Calculated properties

## cubic ZrOS
HSE06 hybrid DFT results
volume: 15.4 Å³ per atom
observed: volume 15.40 Å³/atom (diffraction)